Simulation summary

With DFT-r2SCAN, we obtain for α-BiB3O6 (C2) a mean atomic volume of 11.3 Å³/atom. In experiments on BiB3O6 (C2), the volume is 11.13 Å³/atom (diffraction). Calculations on CoI6 (I4_1/a) with r2SCAN+U yield a crystallographic density Dx of 1.73 g/cm3. Calculations on AgSn2SbSe4 (Cmmm) with HSEsol yield a crystallographic density Dx of 6.62 g/cm3 and a ΔE vs. competing phases of 54 meV/atom. Calculations on InNb2CTe2 (P-3m1) with DFT-r2SCAN yield a crystallographic density Dx of 7.35 g/cm3, a ΔE vs. competing phases of 123 meV/atom, a cohesive energy of the solid of 5.03 eV atom⁻¹ and an electronic DOS g(EF) of 0.33 per eV per atom. With DFT-r2SCAN, we obtain for LiFe2MoO6 (R3) a net spin moment of 0.00 μ_B/atom. Calculations on Zr2IBr3 (Pm) with r2SCAN+rVV10 yield a crystallographic density Dx of 5.57 g/cm3, a ΔE vs. competing phases of 25 meV/atom and a cohesive energy of the solid of 4.35 eV atom⁻¹. Calculations on V3O5 (Cc) with a test of r2SCAN+U's magnetic order (no splitting calculated) yield a HSE06 mean altermagnetic band splitting of 0.000 eV. Calculations on ZnFeO2 (C2/m) with r2SCAN+U yield a crystallographic density Dx of 6.37 g/cm3. Calculations on Be3H4Cl2 (P1) with DFT-HSE06 yield a mean atomic volume of 13.4 Å³/atom. Calculations on Mn2OsSi (F-43m) with DFT-r2SCAN yield a crystallographic density Dx of 11.19 g/cm3, a cohesive energy of the solid of 5.08 eV atom⁻¹ and an electronic DOS g(EF) of 0.35 per eV per atom. Calculations on LiBeN (P2_1/c) with r2SCAN+rVV10 yield a crystallographic density Dx of 1.99 g/cm3 and a cohesive energy of the solid of 4.46 eV atom⁻¹. With DFT-r2SCAN, we obtain for UGeAs (I4/mmm) a mean atomic volume of 21.4 Å³/atom. With DFT-PBE, we obtain for Pb3I5Br (P-1) a mean atomic volume of 68.0 Å³/atom. Calculations on Sr2PbO4-type Cd2SnO4 with DFT-PBE yield a mean atomic volume of 13.2 Å³/atom. When it is measured, the volume is 12.51 Å³/atom (diffraction). With DFT-PBE, we obtain for Sc2IrPt (Fm-3m) a mean atomic volume of 17.4 Å³/atom. Calculations on MgBeSi2N4 (Pc) with DFT-PBE yield a B0 of 183 GPa. Calculations on Pd5As (C2/m) with DFT-PBE yield a formation enthalpy of -0.27 eV atom⁻¹. Calculations on TiTaCrB6 (P-6m2) with DFT-r2SCAN yield a highest magnetic moment on any atom of 2.19 Bohr magnetons, a μ_0M_s of 0.34 T, an absolute spin polarisation at the Fermi level of 2 % and an energetic preference for ferromagnetism over the lowest-lying alternative ordering of 66 meV per magnetic atom. With r2SCANh, we obtain for ZnInGaSe4 (I-4) a mean atomic volume of 25.6 Å³/atom. With DFT-PBE, we obtain for TiS (P6_3/mmc) (no spin) a mean atomic volume of 14.9 Å³/atom. When TiS (P63/mmc) is measured, the volume is 15.18 Å³/atom (diffraction). Calculations on Pr2O3 (R-3c) with DFT-r2SCAN yield a mean atomic volume of 17.2 Å³/atom. Experiment gives Pr2O3 (P321) a volume of 15.40 Å³/atom (diffraction). Calculations on Na2PtPb3 (Cmcm) with DFT-r2SCAN yield a mean atomic volume of 27.7 Å³/atom. With DFT-PBE, we obtain for FeTiS2 (P-3m1) (no spin) a mean atomic volume of 13.6 Å³/atom. Calculations on CsGeF5 (R-3c) with DFT-PBE yield a net spin moment of 0.00 μ_B/atom.